Calculated properties

[GGA-PBE] vaterite calcium carbonate (Ama2 model), at p = 10 GPa: atomic volume = 11.0 A^3/atom; vs measured: CaCO3 (Ama2) at ambient pressure: volume 12.51 Å³/atom (293 K, diffraction)
[GGA-PBEsol] monoclinic ordered SnS0.4Se0.6 [C2/m]: atomic volume = 25.1 A^3/atom
[Stillinger-Weber (force field)] wurtzite GaN [P63mc], +3% biaxial strain in the (11-20) plane: atomic volume = 11.9 A^3/atom; vs measured: unstrained GaN (P63mc): volume 11.52 Å³/atom (diffraction)
[PBE+D3] rhombohedral Mg6S4TeSe [R3]: atomic volume = 25.1 A^3/atom